Computed values

CdAlGaS4 (#82), ε_biax = -3% in the (110) plane; MACE-MPA-0 (machine-learned potential); volume 22.5 Å³ per atom
TiSi2C3 (P3m1), +3% uniaxial strain along [0001]; PET-OMat-S (machine-learned potential); strain energy 11.14 meV atom⁻¹; uniaxial stress (+ tensile, − compressive) 10.51 GPa
Hg6S3Te2Se (#157); PET-OMAD-S (machine-learned potential); modulus of rigidity (Hill average) 12.27 GPa; aggregate Young's modulus Y (VRH) 33.95 GPa; elastic constant C11 65.21 GPa; elastic constant C12 41.32 GPa; elastic constant C13 35.25 GPa; elastic constant C33 81.08 GPa
alpha-cristobalite SiO2 (#92), at 6 gigapascals; PBE+D3(BJ)-ATM; volume 11.5 Å³ per atom; vs expt.: SiO2 (P41212) at ambient pressure: volume 14.27 Å³/atom (diffraction)
TaW5N6 (#6), ε_biax = -0.8% in the (001) plane; DFT-PBE; volume 10.4 Å³ per atom
Al8P3As5 (#8), 46% unlike-species pairs, Cm ordering; PET-MAD-S 1.6 (machine-learned potential); lowest zone-center optical phonon frequency (negative if imaginary) 61.87 cm⁻¹
Y6InAlN8 (C2/m); PET-MAD-S 1.6 (machine-learned potential) (remark: without LO-TO splitting); ω_max(Γ) 626 cm⁻¹
BaSrTi2O6 (#225), -3% [111] uniaxial strain; rigid-ion Morse (force field); strain energy 11.09 meV atom⁻¹; uniaxial stress (+ tensile, − compressive) -9.550 GPa
GdReO4Cl (#2); PBE+U; lattice parameter a 6.386 angstrom; lattice parameter b 6.393 angstrom; lattice parameter c 7.026 angstrom
PdPtSi2 (#11), -0.5% [010] uniaxial strain; DFT-PBEsol; lattice parameter a 5.552 angstrom; lattice parameter b 3.537 angstrom; lattice parameter c 5.992 angstrom; calculated density 10.10 g cm⁻³; avg. NN distance r_NN 2.426 angstrom; shortest center-to-vertex distance in the Pt coordination polyhedron 2.431 angstrom
Pb2BiNbO6 (#38); DFT-r2SCAN; calculated direct band gap 2.204 eV
GaNb2AsS4 (P-3m1); DFT-PBE (remark: doubtful); near-Fermi-level density of states (DOS, window half-width ≈ 0.2 eV) 0.385 states/eV per atom
HfCrSb2 (#164), ε_biax = -1% in the (0001) plane; DFT-PBEsol; volume 21.5 Å³ per atom
AlInO3 (#161), in the ScInO3 lattice; DFT-HSE06; calculated band gap E_g 3.10 eV
VCrN2 (#25), in the NbCrN2 lattice; DFT-PBE; near-Fermi-level density of states (DOS, window half-width ≈ 0.2 eV) 0.498 states/eV per atom; mean Fermi velocity ⟨v_F⟩ 2.404 10⁵ m/s; DOS spin polarization near E_F 5.90 %; maximum spin magnetic moment on a single atom 0.637 μB
AlTa (#156); DFT-PBE (remark: doubtful: it includes the strain energy of another functional's geometry); ΔE_f -0.02 eV per atom; vs expt.: AlTa (phase not stated): formation enthalpy -19.2 kcal/mol (298 K)